Calculated properties

## Zr5VC2N4 in P-6m2
HSE06 results
remark: doubtful: it includes the strain energy of another functional's geometry
formation energy: -1.26 eV/atom

## rubidium hexabromostannate(IV) (Rb2SnBr6) in I4/m
PBEsol results
static dielectric constant ε_0: 7.8

## hafnium zirconate (HfZrO4) in P-4m2
B3PW91 results
calculated E_g^dir: 6.314 eV

## cinnabar (mercury(II) sulfide), (11-20)-plane biaxial strain: -0.8%
rVV10 results
remark: without LO-TO splitting
highest optical phonon frequency at Γ: 309 cm-1
experiment: unstrained HgS (cinnabar, P3121): highest zone-centre phonon 347.6 cm⁻¹ (powder, Raman spectroscopy)

## MnGa in P213, on the lattice of MnSi
LDA results
average DOS within approximately ±0.2 eV of the Fermi level: 0.812 states/eV per atom
spin polarisation of the electronic states near the Fermi level: -20.94 %
maximum local spin moment: 2.062 Bohr magnetons

## NaAg3TiSe4 in P-43m
PET-OMAD-S (machine-learned potential) results
lowest q = 0 optical phonon frequency ν_opt (minus sign if imaginary): 34.20 cm-1

## ZrSiNbN3 in P3m1
HSE06 results
C33: 552.4 GPa
C44: 187.0 GPa
Poisson's ratio (Hill): 0.270
polycrystalline longitudinal elastic wave velocity v_l: 8.389 km/s
S-wave velocity of the polycrystalline material: 4.707 km/s
Θ_D (elastic): 725.9 K

## Pt5Se6Te4 in P3m1, uniaxial strain ∥ [11-20]: +1.5%
LDA results
calculated VBM–CBM gap: 0.00 eV

## zinc-blende ZnO, uniaxial strain ∥ [110]: -1.6%
mBEEF results
strain energy: -0.441 meV/atom
longitudinal stress in uniaxial tension (+) or compression (−): -1.634 GPa

## PbNbNO2 in I4cm
LAK results
remark: doubtful: it includes the strain energy of another functional's geometry
formation energy: -1.81 eV/atom

## B4PN3 in Imm2
rVV10 results
m_e*: 0.47 m_0

## NaScPb2O6 in R3, (10-10)-plane biaxial strain: +0.5%
PBEsol results
strain energy: 0.356 meV/atom
average in-plane stress (tensile positive): 0.854 GPa

## Y3Zr2N4 in P-3m1
LAK results
volume: 15.7 Å3/atom

## BeHg4Se5 in I-4
PET-OMAD-S+D3(BJ) (machine-learned potential) results
incompressibility: 59 GPa

## copper(I) tetracyanoborate (CuBC4N4) in P-43m, (111)-plane biaxial strain: -2.4%
HISS results
calculated VBM–CBM gap: 5.44 eV

## BaZn2SiSn in I4mm, with the lattice vectors of BaZn2AlSn
HSE06 results
calculated VBM–CBM gap: 0.00 eV

## PdPtAgGa in I4/mmm, (001)-plane biaxial strain: -2%
vdW-DF-cx results
calculated VBM–CBM gap: 0.00 eV

## CaBiS2Br in C2/m
RS-DDH+SOC results
calculated E_g^dir: 2.684 eV

## NaCa2InCl6 in R3
r²SCAN results
formation energy: -2.24 eV/atom

## In2Ga2AsSbP2 in Pm, at p = 1 GPa
PBEsol results
lowest q = 0 optical phonon frequency ν_opt (minus sign if imaginary): 40.38 cm-1

## MgScHf in I4mm
r²SCAN results
ρ_calc: 5.982 g/cm³
average nearest-neighbor distance: 3.118 Å
lattice parameter along the a axis: 3.221 Å
c-axis lattice parameter: 13.25 Å
avg. NN distance at the Hf site (12 neighbors): 3.163 Å

## half-Heusler ScPdSb, (001)-plane biaxial strain: +1.5%
LDA results
volume: 20.4 Å3/atom

## Rb2CdZrO4 in I-4
optB86b-vdW results
remark: doubtful: it includes the strain energy of another functional's geometry
formation energy: -2.23 eV/atom

## ZnAu2Al in P63/mmc, with the lattice vectors of MgAu2Al
r²SCAN results
average nearest-neighbor distance: 2.697 Å
avg. NN distance at the Zn site (8 neighbors): 2.893 Å